DFT results

tungsten(IV) selenide (No. 187) (under 2 GPa pressure) was studied in GW (G0W0@PBEsol), where its calculated energy band gap equals 1.6 eV. In the lab, WSe2 (P-6m2) shows an optical gap of 1.74 eV (film, 1 layer, 0 K, photoluminescence of the neutral exciton). Within GGA-PBEsol, Ge4Si (No. 166) (+2% equibiaxial strain in (11-20), other strain components zero) is found to have a calculated energy band gap of 0.0 eV. As measured, unstrained Ge0.8Si0.2 (diamond, random alloy, Fd-3m) has a band gap of 0.85 eV (300 K).